WMoO<sub>6</sub> in P4cc, 2.5 GPa by HSE06@PBE → calculated band gap 2.51 eV
Mg<sub>5</sub>Hg<sub>3</sub> in P6<sub>3</sub>/mcm, under +3% shear between [1-100] and [11-20] by revTPSS → calculated band gap 0.00 eV [lab value: unstrained Mg5Hg3 (hP16 (Mn5Si3 type), P63/mcm): band gap 0 eV (a metal, no gap)]
MgCd<sub>2</sub>ZnSe<sub>4</sub> in I-4, (001) biaxial strain, ε = +2.4% by PBEsol → calculated band gap 0.85 eV
Bi<sub>2</sub>O<sub>2</sub>BrI in P4mm by GW (G0W0@PBEsol) → calculated band gap 2.56 eV [lab value: Bi2O2BrI (alloy, P4/nmm): band gap 1.81 eV (diffuse-reflectance absorption edge)]
InB3As4 in P-43m by HSE06 → calculated band gap 0.48 eV
Ni<sub>3</sub>Ag<sub>3</sub>Bi<sub>2</sub> in Pm, constrained to the Ni<sub>3</sub>Ag<sub>3</sub>Sn<sub>2</sub> lattice by PBE → calculated band gap 0.00 eV
InGaSeTe in R3m by r²SCAN+D3(BJ) → calculated band gap 0.18 eV
scandium aluminate in R-3c by r2SCAN → calculated band gap 4.51 eV
SrZnOTe in Cmcm by PBEsol → calculated band gap 0.58 eV
SnSi<sub>3</sub> in Pmn2<sub>1</sub>, under +5.4% shear between [010] and [100] by HSE06 → calculated band gap 0.57 eV
Fe<sub>3</sub>GaO<sub>6</sub> in R3 by mBJ → calculated band gap 2.19 eV
Ge<sub>2</sub>Si<sub>5</sub> in R3m by PBE → calculated band gap 0.52 eV
Sc<sub>2</sub>YGaN<sub>4</sub> in Pmmm, constrained to the Sc<sub>2</sub>InGaN<sub>4</sub> lattice by PBE0 → calculated band gap 2.24 eV
Al4S3Se3 in P2/m, -0.75% uniaxial strain along [100] by PBE+D3(BJ) → calculated band gap 0.55 eV
FeCoNi<sub>2</sub> in Pmm2, +1% strain along [001], no Poisson relaxation by optB86b-vdW → calculated band gap 0.00 eV
Sr<sub>2</sub>ScTaO<sub>6</sub> in P4/mmm, constrained to the Sr<sub>2</sub>ScVO<sub>6</sub> lattice by PBEsol → calculated band gap 1.14 eV